Simulation summary

## In2SbI, Se(I) center in a sheet, x_Se = 11.1%
r2SCAN results
remark: doubtful
work function: 4.85 eV

## Cd2MgSeTe2 (space group P3m1, No. 156)
PBE results
bulk modulus: 37 GPa

## beta-Si3N4 (space group P63/m)
HSE06@PBE results
calculated band gap: 5.79 eV
measured: Si3N4 (amorphous): band gap 5.0 eV (approximate value)

## Ga2PAs (space group R3m), (11-20) surface, 3.9 Å film
PBE results
ionization potential: 5.22 eV

## AuAgIn (space group F-43m), (110) surface, 6.8 Å film
PET-OMat-S (machine-learned potential) results
surface energy: 0.57 J/m²

## Bi4S3Te3 (space group C2/m, No. 12), two-dimensional crystal, 1L
LDA results
energy of formation: -0.20 eV per atom

## perovskite lanthanum scandate
r2SCAN results
remark: doubtful: it includes the strain energy of another functional's geometry
energy of formation: -3.88 eV per atom

## GaScO3 (space group P6_3/mmc, No. 194)
MACE-MPA-0 (machine-learned potential) results
energy of formation: -2.84 eV per atom

## CuAuCs2O2 (space group C2/m, No. 12), (0 1 0)-oriented surface, d_slab = 5.8 Å
r²SCANh results
electron affinity: 0.60 eV

## In3TiO6 (space group R3, No. 146)
PBE results
energy of formation: -1.83 eV per atom

## Zr2Hf4Se7S5, two-dimensional crystal
RPBE results
electron affinity: 4.97 eV

## CuAuSn (space group I4/mmm), (001) surface, 13.0 Å film
PBE results
density of states within about 0.2 eV of the Fermi level: 0.340 states/eV per atom

## Na3SbSeS3 (space group R3m, No. 160)
PBE results
volume: 24.8 Å³ per atom

## InAl4Sb5 (space group Imm2), (100) surface, 8.9 Å film
HSE06 results
electron affinity: 3.84 eV

## InAlSc4N6 (space group C2/m, No. 12), (0 1 0)-oriented surface, d_slab = 9.4 Å
PBEsol results
calculated smallest direct gap: 0.938 eV

## TaRu3 (space group Pm-3m), neutral Ru vacancy, 32-atom cell
rSCAN results
density of states within about 0.4 eV of the Fermi level: 1.048 states/eV per atom

## WMoSn2O10 (space group Pm, No. 6)
r²SCAN+SOC results
hole mass (harmonic mean over directions): 4.759 m_e

## Ru2GeSi (space group P2_1, No. 4), (1 0 0)-oriented surface, d_slab = 14.4 Å
PBEsol results
calculated band gap: 0.00 eV
measured: bulk RuSi0.5Ge0.5 (alloy, P213): band gap 0.2 eV (electrical transport)

## TiHf3C2N2 (space group R3m, No. 160), N(C)⁰ center (next to 3 Hf and 3 Ti), 32-atom cell, chemical potentials of the pure elements
SevenNet-l3i5 (machine-learned potential) results
defect formation energy: -1.61 eV

## SiGe3N4O2 (space group P1, No. 1)
MACE-MPA-0 (machine-learned potential) results
volume: 13.7 Å³ per atom

## SnBiSbTe4 (space group R3m)
rev-vdW-DF2 results
volume: 33.4 Å³ per atom

## WSiGe (space group P3_212, No. 153), (0001)-oriented surface, d_slab = 8.9 Å
HSE06 results
calculated band gap: 0.00 eV

## GeIn2Te4, V(Te)⁰ center (6-fold site) in a sheet, calculated in a cell of 28 atoms
r2SCAN results
density of states within about 0.4 eV of the Fermi level: 0.240 states/eV per atom

## MoWO6 (space group P4/n, No. 85), Mo(W)⁰ center, 32-atom cell, chemical potentials of the pure elements
AM05 results
remark: doubtful: it includes the strain energy of another functional's geometry
defect formation energy: 0.50 eV

## GeSc2Se4 (space group I-4m2)
PBE results
lattice constant a: 5.519 Å
lattice constant c: 10.96 Å
density: 4.759 g/cm³
mean distance to the nearest neighbour: 2.692 Å
mean distance from Se to its 4 nearest neighbours: 2.747 Å

## AlFe2B2 MAB phase
PBEsol results
net moment: 0.47 μB per atom
measured: saturation moment per atom 0.5 μB (orthorhombic AlFe2B2 type, powder, SQUID magnetometry)

## AlGa3P3Sb (space group P3m1, No. 156), Mg(Ga) center (site 1 of 3), 1-in-12 replacement
PBEsol results
remark: doubtful: the moment doesn't fit the electron count, so bands are partly filled on this k-mesh
net spin moment of the cell: 0.553 μB
largest spin moment on one atom: 0.054 μB

## Bi3SbAs2Se3Te6, two-dimensional crystal
LDA results
remark: doubtful
ionization potential: 5.51 eV

## SnSiGe2O8 (space group C2)
WC results
remark: doubtful: it includes the strain energy of another functional's geometry
energy of mixing from SnSi3O8 and SnGe3O8 in the C2 structure: 5.692 meV/atom

## CrCdTe2 (space group R3m, No. 160), (0 1 0)-oriented surface, d_slab = 6.7 Å
PBEsol results
surface energy: 0.37 J/m²

## GaCsS2-mC16 (space group C2/c, No. 15), (0 0 1)-oriented surface, d_slab = 11.0 Å
PBE results
calculated smallest direct gap: 2.647 eV

## TiTeSe, two-dimensional crystal
PBE results
density of states within about 0.4 eV of the Fermi level: 0.434 states/eV per atom